Computed values

Task: estimate the r2SCAN+rVV10 result for a neutral Te-site vacancy (VTe) in cubic Tb₄Sb₃Te [Pm3̄m] (remark: 4f moments left out).
Answer: vacancy-induced Δμ_tot 0.00 Bohr magnetons

Task: estimate the r2SCAN result for tetragonal SrAu₃Ge [P4/nmm].
Answer: V/N 22 Å³ per atom
Experiment gives it a volume of 21.61 Å³/atom (173 K, diffraction).

Q: What does r2SCAN give for tetragonal ordered AlSb₀.₅P₀.₅ [P4̄m2]?
A: The V/N is 25 Å³ per atom.

Task: estimate the r2SCAN result for the (100) facet of cubic ZrNi₄Pd [F4̄3m].
Answer: workfunction 4.7 eV

Q: What does the study of a defect (r2SCAN+rVV10, against HSE06's band edges) give for the Na interstitial (Naᵢ) in tetragonal MgZnSn₂As₄ [I4̄]?
A: The defect formation enthalpy at mid-gap EF under the growth conditions most favourable to the defect is 0.96 eV and the energy to form the interstitial from its elemental reservoir at a mid-gap Fermi level is -0.10 eV.

Q: What does r2SCAN+rVV10 give for LiMn2I6 [P-31m]?
A: The theoretical density is 5.00 g cm⁻³, the signed distance to the hull of all other phases (positive above) is 17 meV atom⁻¹, the E_coh is 2.75 eV per atom and the N(EF) is 0.71 per eV per atom.

Task: estimate the PBEsol result for ZnSiBiSb [R3m].
Answer: V/N 29 Å³ per atom

Task: estimate the r2SCAN+U result for orthoferrite SmFeO₃ (remark: 4f moments left out).
Answer: maximum magnetic moment on an individual atom 3.93 Bohr magnetons, magnetization 0.00 T and magnetic energy difference ΔE = E_other − EFM (lowest-energy other order) -218 meV per magnetic atom
Experimentally, it has a saturation magnetisation of 0.008394 T (weak ferromagnetism of canted antiferromagnet).

Q: What does r2SCAN+rVV10 give for cubic zinc rhodium oxide [Fd3̄m]?
A: The V/N is 11 Å³ per atom.
In the lab, ZnRh2O4 (Fd-3m) shows a volume of 11.12 Å³/atom (diffraction).

Task: estimate the r2SCAN result for triclinic Gd₃YMo₆O₂₄ [P1] (remark: the magnetic order is undecided).
Answer: maximum magnetic moment on an individual atom 6.89 Bohr magnetons, magnetization 0.53 T and magnetic energy difference ΔE = E_other − EFM (lowest-energy other order) 0.0 meV per magnetic atom

Q: What does r2SCANh give for YGa31O48 [P1]?
A: The ΔEf is -2.1 eV per atom.

Q: What does r2SCAN give for tetragonal Ag₈Cu₈Hg₈FeGe₇S₃₂ [I4̄]?
A: The theoretical density is 5.54 g cm⁻³, the signed distance to the hull of all other phases (positive above) is 17 meV atom⁻¹, the E_coh is 3.21 eV per atom and the N(EF) is 0.15 per eV per atom.